Simulation summary

Compound; Symmetry; System; Functional; Remark; Result; lab value
TiCo4Al3; I4/mmm; -; PET-OMat-S (machine-learned potential); -; bulk modulus 177 GPa; -
Ag2BeSe4V; I-4; -; r2SCAN; -; calculated band gap 0.00 eV; -
Fe2NiW; P4/mmm; +0.8% biaxial strain in the (001) plane; LDA; -; net moment 0.00 μB per atom; -
Al3As2Sb; P31m; -; PET-OMat-S+D3(BJ) (machine-learned potential); -; bulk modulus 66 GPa; -
ZrPt7; Fm-3m; -1.5% uniaxial strain along [111]; MACE-MPA-0 (machine-learned potential); -; volume 16.2 Å³ per atom; -
C2H8FN4O4P; Cc; at 1.5 GPa; rVV10; doubtful: the cell isn't fully relaxed; volume 8.7 Å³ per atom; C2H8FN4O4P (Cc) at ambient pressure: volume = 9.40 Å³/atom (120 K, diffraction)
SbSe3Te; P21/m; at 1.5 GPa; r2SCAN; doubtful: the cell's symmetry or starting geometry may have kept it from a lower structure; "longest distance from Se to its first shell of neighbours 3.018 Å; change in volume -5.705 %"; -
Co7Cu2Y3; R-3m; -; MACE-MPA-0 (machine-learned potential); -; bulk modulus 117 GPa; -
AgCuZn4; C2/m; -4.5% biaxial strain in the (100) plane; HSE06; doubtful: it relaxed to a cell whose proportions differ from the given one's by over 8%; calculated band gap 0.00 eV; -
BiIn3Sn; P21/m; -; r2SCAN; -; energy of formation 0.06 eV per atom; -
Ca2O4Re; I4/mmm; -; MACE-MPA-0 (machine-learned potential); without LO-TO splitting; top optical phonon 771 cm⁻¹; -
C10H16O5; P1; -; PET-OMAD-S+D3(BJ) (machine-learned potential); doubtful: the cell isn't fully relaxed; volume 8.1 Å³ per atom; volume = 8.60 Å³/atom (200 K, diffraction)
Au4NiY; F-43m; -; r2SCAN; -; calculated band gap 0.00 eV; -
CrFe3V8; C2/m; on the lattice of V8CrW3; PBEsol; -; "mean distance to the nearest neighbour 2.514 Å; mean distance from the Fe site to its 8 nearest neighbours 2.576 Å"; -
CaI6K2Pb; Fm-3m; on the lattice of K2CaPbBr6; LDA; -; calculated smallest direct gap 2.962 eV; -
F6HfLi2; P-31m; -; r2SCAN; -; "lowest optical phonon at the zone centre (negative if imaginary) 157.3 cm⁻¹; mean electronic relative permittivity 2.228; long-wavelength refractive index (mean over directions) 1.493; birefringence (extraordinary less ordinary index) 0.007"; -
GeNb; Immm; +1.5% uniaxial strain along [100], other dimensions held; PBEsol; -; "density of states within about 0.2 eV of the Fermi level 0.304 states/eV per atom; mean Fermi velocity 3.217 10⁵ m/s; energy relative to the unstrained cell 1.843 meV/atom; uniaxial stress, positive in tension 2.634 GPa"; -
O6SnV2; P-31m; no spin; WC; doubtful: it includes the strain energy of another functional's geometry; energy relative to the ferromagnetic start 49.57 meV per V atom; -
As2Ba2MnO2Zn2; I4/mmm; spins alternating (001) planes; PBEsol; -; "lattice constant a 4.177 Å; lattice constant c 19.04 Å; density 6.419 g/cm³; mean distance to the nearest neighbour 2.438 Å"; As2Ba2MnO2Zn2 (Sr2Mn2As2O2 type, I4/mmm): a = 4.243, c = 19.509 Å (neutron diffraction)
Fe4NiPt4; I4/mmm; at 4 GPa; PBEsol+DMFT; -; "largest lasting moment of a d shell in the paramagnet 2.365 μB; largest instantaneous moment of a d shell 2.688 μB"; -
AsIr2LaSi; I4mm; -; HSE06; -; volume 17.7 Å³ per atom; -
C28H32ZnO9; C2; -; r²SCAN+D4; doubtful: it includes the strain energy of another functional's geometry; energy of formation -0.38 eV per atom; -
BaIrLa2; R-3m; -; PBEsol; without LO-TO splitting; top optical phonon 136 cm⁻¹; -
CdMg2Se4Sn; C2/m; -; LDA; -; calculated smallest direct gap 1.469 eV; -